{"formula": "Ca3Th2ZrP6 (calcium thorium zirconium phosphide)", "sg": "C2/m", "xc": "r²SCAN", "mean atomic volume [Å³/atom]": 24}
{"formula": "UCsSe2F", "sg": "P2_1/m", "xc": "r2SCAN+rVV10", "mean atomic volume [Å³/atom]": 32}
{"formula": "Y3Sb2S", "sg": "Immm", "xc": "r2SCAN+rVV10", "mean atomic volume [Å³/atom]": 27}
{"formula": "YPtAl2 intermetallic", "sg": "Pnma", "xc": "r²SCAN", "mean atomic volume [Å³/atom]": 19}
{"formula": "α-B2O3", "sg": "P3121", "xc": "r²SCAN", "mean atomic volume [Å³/atom]": 9, "experiment": "volume = 9.05 Å³/atom (diffraction)"}
{"formula": "Cr2AsO6", "sg": "P4_2/mnm", "xc": "r2SCAN+U", "mean atomic volume [Å³/atom]": 9}
{"formula": "Na6MgO4 (sodium magnesium oxide)", "sg": "P6_3mc", "xc": "r²SCAN", "mean atomic volume [Å³/atom]": 13}
{"formula": "GdSbO2Br2", "sg": "P4mm", "xc": "r2SCAN+rVV10", "mean atomic volume [Å³/atom]": 20}
{"formula": "Tl3Fe2PaO6 (thallium iron protactinium oxide)", "sg": "P-3m1", "xc": "r2SCAN+U", "mean atomic volume [Å³/atom]": 20}
{"formula": "C5H8LiNO4", "sg": "P1", "xc": "r2SCAN+rVV10", "mean atomic volume [Å³/atom]": 8, "experiment": "volume = 8.31 Å³/atom (143 K, diffraction)"}
{"formula": "La4CoCu3", "sg": "P4/mmm", "xc": "r²SCAN", "mean atomic volume [Å³/atom]": 24}
{"formula": "Ga2HgPo4", "sg": "I-4", "xc": "r2SCAN+rVV10", "mean atomic volume [Å³/atom]": 35}
{"formula": "K2SrSnCl6", "sg": "R3", "xc": "r2SCAN+rVV10", "mean atomic volume [Å³/atom]": 32}
{"formula": "C6H6AgNO2", "sg": "P2_1/c", "xc": "r2SCAN+rVV10", "mean atomic volume [Å³/atom]": 10, "experiment": "volume = 10.20 Å³/atom (150 K, diffraction)"}
{"formula": "YSbO4", "sg": "P-1", "xc": "r²SCAN", "mean atomic volume [Å³/atom]": 12}
{"formula": "hexagonal AlPdY", "xc": "r²SCAN", "mean atomic volume [Å³/atom]": 20}